Simulation summary

vdW-DF-C09 run on TaTiCo6 (space group I4mm), m/n superlattice, m = 1, n = 1 finished: DOS near EF (about ±0.4 eV) = 1.344 states/eV per atom, spin polarization near EF = -9.04 %, largest local spin magnetic moment μ_spin = 0.361 μB
PBEsol run on SrAgBi (space group P63mc) finished: calculated band gap Eg = 0.00 eV
rev-vdW-DF2 run on ZrMnCoSn (space group F-43m) finished: DOS near EF (about ±0.4 eV) = 0.827 states/eV per atom
PBEsol run on Er2Ir3Ga (space group R-3m) finished: ΔEf = -0.81 eV atom⁻¹
PBEsol+D3(BJ) run on ordered AlSb0.5As0.5 (space group P-421m), m/n superlattice, m = 2, n = 2 finished: hole effective mass (harmonic mean over directions) = 0.401 m_e, median optical excitation energy = 3.855 eV
HSE06+D3 run on GaSe, two-dimensional structure, 2L, θ = 180°, Se aligned over a deeper Se atom finished: ionization energy = 5.95 eV
HSE06 run on Ag2ScInS4 (space group P2221), 2 + 2 superlattice finished: average volume per atom = 24.6 A^3/atom
WC run on Y6Ru4ZnCd (space group P4/mmm), 2 + 2 superlattice (remark: doubtful: differences from other cells or methods may come from unequal k-meshes, smearings or other settings) finished: DOS near EF (about ±0.4 eV) = 0.650 states/eV per atom
BEEF-vdW run on cubic perovskite SrSiO3 finished: median optical excitation energy = 11.17 eV
SCAN+rVV10 run on V4InGaC2 (space group P-3m1), 2 + 2 superlattice finished: DOS near EF (about ±0.4 eV) = 0.606 states/eV per atom
PET-OMat-S (machine-learned potential) run on VCoSi2 (space group P4/nmm) finished: stiffness matrix element C44 = 131.2 GPa, maximum phonon frequency at Γ (simulation cell) = 417.7 cm-1, ν_VRH = 0.230, longitudinal wave velocity of the polycrystalline aggregate = 7.530 km/s, transverse elastic wave velocity in the polycrystal = 4.460 km/s, elastic Debye temperature θD = 635.9 K
PET-MAD-S 1.6 (machine-learned potential) run on ordered CuIn0.5Al0.5STe (space group P1) finished: average volume per atom = 23.9 A^3/atom
LDA run on Te2Se, two-dimensional structure, two monolayers in the same orientation, tellurium above selenium (remark: doubtful) finished: CBM depth below vacuum = 5.43 eV
r2SCAN run on NaAgCu2Zr2S6 (space group Amm2), m/n superlattice, m = 1, n = 1 finished: average distance between Ag and its 6 nearest neighbours = 2.919 angstrom
LDA run on ordered Ta0.5Nb0.5Pd (space group Pmma), m/n superlattice, m = 1, n = 1 finished: DOS near EF (about ±0.4 eV) = 0.683 states/eV per atom
PBEsol run on Ta5Ru (space group Cmmm) finished: transverse elastic wave velocity in the polycrystal = 2.276 km/s, elastic Debye temperature θD = 297.0 K
HSE06 run on CuNiO2 (space group Pmmm), 3 + 3 superlattice finished: DOS near EF (about ±0.4 eV) = 0.193 states/eV per atom
SCAN+rVV10 run on CaAsH (space group R3m) finished: hole effective mass (harmonic mean over directions) = 0.271 m_e
PBEsol run on ordered K0.5Na0.5CuTe (space group P-3m1) finished: ΔEf = -0.51 eV atom⁻¹
PET-OMat-S (machine-learned potential) run on CoNiPdInSb (space group Pmm2), m/n superlattice, m = 1, n = 1 finished: ΔEf = -0.16 eV atom⁻¹
SevenNet-0 (machine-learned potential) run on Hf4CuZnGa2 (space group R-3m) finished: bulk modulus B0 = 123 GPa
MEAM (force field) run on Co (space group Fm-3m) finished: average volume per atom = 11.1 A^3/atom; vs observed: volume = 11.13 Å³/atom (291 K, diffraction)
r2SCAN run on GdNiSn (space group P63/mmc) finished: net magnetization = 2.37 μ_B/atom
HSE06+D3(BJ) run on TiSnS4 (space group C2/m) finished: calculated band gap Eg = 0.54 eV